* Sc4O3S3 in R32, neutral O vacancy, 30-atom cell, from the pure elements: r2SCAN formation energy 6.60 eV
* Mo6TlSe8 in R-3, No. 148, bromine-for-selenium substitution (3-fold site), site fraction 1/16: PBEsol substitution energy -0.25 eV
* Ge2SiN4 (0 1 0) surface in P21/m, No. 11, film thickness 4.6 Å: HSE06@PBE electron affinity 5.25 eV
* NiAl7 in Fmmm: r2SCAN volume 14.8 Å³/atom
* Bi3SbSeTe5 in Cm, No. 8, two-dimensional (2D) nanosheet, 1-layer-thick film: LDA (remark: doubtful) electron affinity 4.81 eV
* gallium bismuthide (1 0 0) surface in P4/nmm, No. 129, film thickness 7.0 Å: BLYP (remark: doubtful: it includes the strain energy of another functional's geometry) surface energy 0.18 J/m2
* pyrite-type ruthenium disulfide (0 0 1) surface, film thickness 11.2 Å: SevenNet-0 (machine-learned potential) surface energy 0.47 J/m2
* HfTiTe4 in P-3m1: LDA density of states within about 0.4 eV of the Fermi level 0.407 states/eV per atom
* gupeiite (triiron silicide), (1 1 0) facet, film thickness 5.9 Å: PBE magnetic moment 1.57 μB/atom
* CdHgZn2S4 in P3m1, No. 156: PBEsol formation energy -0.59 eV/atom
* rocksalt calcium sulfide (0 0 1) surface, film thickness 5.6 Å: PW91 electron affinity 2.23 eV
* Mg3Hg2ZnS6 in P3m1, No. 156: PBE lattice constant a 4.074 Å, lattice constant c 19.89 Å
* gamma-TiCu (1 0 0) surface, film thickness 10.9 Å: PBEsol work function 3.62 eV
* Sn2Ge2SeS2Te in Pm, No. 6: rev-vdW-DF2 electron effective mass 0.48 m_e
* C54 titanium disilicide (0 1 0) surface in Fddd, No. 70, film thickness 8.1 Å: LDA surface energy 2.26 J/m2
* In3Ga2Sb5 in C2, No. 5: SevenNet-0+D3(BJ) (machine-learned potential) formation energy -0.05 eV/atom
* Ba2Ni5Ge4 in C2/m, (100) surface, 5.4 Å film: WC (remark: doubtful: it includes the strain energy of another functional's geometry) surface energy 1.24 J/m2
* GeSi3C3Sn (11-20) surface in R3m, No. 160, film thickness 5.0 Å: PBE (remark: doubtful: it includes the strain energy of another functional's geometry) surface energy 1.14 J/m2
* β-mercury sulfide: SevenNet-0 (machine-learned potential) volume 27.1 Å³/atom [experiment: volume 25.05 Å³/atom (diffraction)]
* NaSb in P21/c, (001) surface, 11.0 Å film: HSE06@PBE calculated smallest direct gap 1.412 eV [experiment: bulk NaSb (P21/c): band gap 0.82 eV]
* Mg5In in P-62m, No. 189, neutral indium on the magnesium site (next to 2 In and 10 Mg), 36-atom simulation cell, Mg-rich chemical potentials: PBE (remark: doubtful: it includes the strain energy of another functional's geometry) formation energy 0.17 eV
* YSc4N5 (0 0 1) surface in I4/m, No. 87, film thickness 4.6 Å: LDA ionization potential 3.57 eV
* Hf3ZrO8 in P-4m2, No. 115, neutral zirconium interstitial, 48-atom supercell, referenced to the pure elements: r2SCAN formation energy 3.76 eV
* rocksalt zirconium nitride in Fm-3m, No. 225: SCAN density of states within about 0.2 eV of the Fermi level 0.316 states/eV per atom, mean Fermi velocity 10.63 10⁵ m/s
* MgZnSnGeN4 in P1, No. 1: GLLB-SC calculated band gap 2.36 eV
* Ba3SrH6N2Se12 in P-6, S substituting for Se (2-fold site), 1 in 12: r2SCAN lattice constant a 8.530 Å, lattice constant c 9.101 Å, mean distance from the doped site to its nearest neighbour 1.653 Å, change in volume per atom -0.708 %
* CoNiCu2Al6 (11-20) surface in P3m1, No. 156, film thickness 8.1 Å: LDA (remark: doubtful) density of states within about 0.2 eV of the Fermi level 0.409 states/eV per atom
* Al3GaP3As in Amm2, No. 38: PBEsol formation energy -0.50 eV/atom
* SnGeO4 (0 1 0) surface in P21212, No. 18, film thickness 5.1 Å: HSE06@PBE electron affinity 6.52 eV
* Sc3InAlN5 in R3m, No. 160, neutral vacancy on the scandium sublattice (site 3 of 3), 30-atom supercell, referenced to the pure elements: PET-OMat-S (machine-learned potential) formation energy 8.70 eV
* 3R-Nb2CS2, phosphorus-for-sulfur substitution, site fraction 1/14: r²SCAN+D3(BJ) lattice constant a 3.273 Å, lattice constant c 25.43 Å, mean distance from the doped site to its 3 nearest neighbours 2.510 Å, change in volume per atom -0.373 %
* CdHgTe2 (11-20) surface in R3m, No. 160, film thickness 4.7 Å: LDA ionization potential 5.29 eV